{"formula": "IrRuGaTi", "sg": "F-43m", "case": "superlattice with 1/1 periodicity", "xc": "SevenNet-l3i5 (machine-learned potential)", "B0 [GPa]": 234}
{"formula": "Mn10FeCo", "sg": "Cmmm", "case": "1 + 1 superlattice", "xc": "PBEsol", "remark": "doubtful", "cell volume per atom [Å3/atom]": 10.6}
{"formula": "ScSb", "sg": "P6_3/mmc", "xc": "r²SCAN", "lattice constant a [Å]": 4.165, "lattice constant c [Å]": 13.75, "theoretical density [g cm⁻³]": 5.362, "mean distance to the closest neighbouring atom [Å]": 2.946, "avg. distance from Sb to its 6 NNs [Å]": 2.956}
{"formula": "RuHfGe", "sg": "Pnma", "xc": "PBEsol", "theoretical bandgap energy [eV]": 0.00}
{"formula": "RuCo3Ta2", "sg": "R-3m", "xc": "PBEsol", "remark": "doubtful", "net magnetic moment μ [μB per atom]": 0.07}
{"formula": "cubic CaTiO3", "sg": "Pm-3m", "xc": "SOGGA", "cell volume per atom [Å3/atom]": 11.3, "observed": "CaTiO3 (Pnma): volume 11.18 Å³/atom (diffraction)"}
{"formula": "Ti2W4MnCo", "sg": "P-4m2", "case": "1 + 1 superlattice", "xc": "LDA", "net magnetic moment μ [μB per atom]": 0.00}
{"formula": "ordered Cd0.5Hg0.5Se", "sg": "P-4m2", "case": "superlattice with 3/3 periodicity", "xc": "PBEsol", "theoretical bandgap energy [eV]": 0.00}
{"formula": "SnCu2MgS4", "sg": "P-42m", "xc": "r²SCAN", "cell volume per atom [Å3/atom]": 20.5}
{"formula": "Cu4Ni3Mo", "sg": "P-4m2", "xc": "PBEsol", "cell volume per atom [Å3/atom]": 11.5}
{"formula": "ordered Mg0.5Zn0.5PbBi2", "sg": "P4/mmm", "case": "superlattice with 1/1 periodicity", "xc": "PBEsol+D3(BJ)", "theoretical bandgap energy [eV]": 0.00}
{"formula": "Ga4ScHf", "sg": "Pmmm", "case": "superlattice with 1/1 periodicity", "xc": "SevenNet-0 (machine-learned potential)", "arithmetic mean of the Voigt and Reuss shear moduli [GPa]": 15.07, "VRH Young's modulus [GPa]": 43.10, "Poisson's ratio (Hill)": 0.430, "longitudinal wave speed cL in a polycrystal [km s⁻¹]": 3.958, "isotropic aggregate VS [km s⁻¹]": 1.386, "elastic-constant Debye temperature TD [K]": 179.9}